Calculated properties

Q: What does DFT-r2SCAN give for tetragonal RbAgO (I4/mmm) (remark: without LO-TO splitting)?
A: The top zone-centre optical mode is 500 cm^-1.

Task: estimate the DFT-r2SCAN result for Zn3B7O13F (R3c) (remark: without LO-TO splitting).
Answer: top zone-centre optical mode 1406 cm^-1

Q: What does DFT-r2SCAN give for CaIrO3-type NaZnF3 (remark: without LO-TO splitting)?
A: The top zone-centre optical mode is 472 cm^-1.

Task: estimate the DFT-r2SCAN result for tetragonal Sn3Ge (P-4m2) (remark: without LO-TO splitting).
Answer: top zone-centre optical mode 214 cm^-1

Task: estimate the r2SCAN+U result for rhombohedral Bi2NiPtO6 (R3) (remark: without LO-TO splitting).
Answer: top zone-centre optical mode 631 cm^-1

Task: estimate the r2SCAN+U result for Fe2GeO5 (P-1) (remark: without LO-TO splitting).
Answer: top zone-centre optical mode 812 cm^-1

Task: estimate the r2SCAN+rVV10 result for monoclinic In3AsSe3 (Cm) (remark: without LO-TO splitting).
Answer: top zone-centre optical mode 241 cm^-1

Q: What does r2SCAN+rVV10 give for Sn3S4 (C2/m) (remark: without LO-TO splitting)?
A: The top zone-centre optical mode is 308 cm^-1.

Q: What does r2SCAN+rVV10 give for orthorhombic YO(NO3) (Pcca) (remark: without LO-TO splitting)?
A: The top zone-centre optical mode is 1654 cm^-1.

Task: estimate the r2SCAN+U result for monoclinic Y2NiF8 (C2/m) (remark: without LO-TO splitting).
Answer: top zone-centre optical mode 592 cm^-1

Task: estimate the DFT-r2SCAN result for RbEr2Cu3S5 (Cmcm) (remark: without LO-TO splitting).
Answer: top zone-centre optical mode 349 cm^-1

Task: estimate the DFT-r2SCAN result for monoclinic AgPO3 (P21/c) (remark: without LO-TO splitting).
Answer: top zone-centre optical mode 1229 cm^-1

Q: What does DFT-r2SCAN give for B2 CoAl (Pm-3m) (remark: without LO-TO splitting)?
A: The top zone-centre optical mode is 346 cm^-1.

Task: estimate the DFT-r2SCAN result for Sr3Ga2P4 (C2/c) (remark: without LO-TO splitting).
Answer: top zone-centre optical mode 348 cm^-1

Task: estimate the DFT-r2SCAN result for ε1-Cu3Ge (Pmmn) (remark: without LO-TO splitting).
Answer: top zone-centre optical mode 243 cm^-1

Task: estimate the DFT-r2SCAN result for cubic Sc2O3 (remark: without LO-TO splitting).
Answer: top zone-centre optical mode 667 cm^-1
Experiment gives it a highest zone-centre phonon of 669 cm⁻¹ (powder, Raman).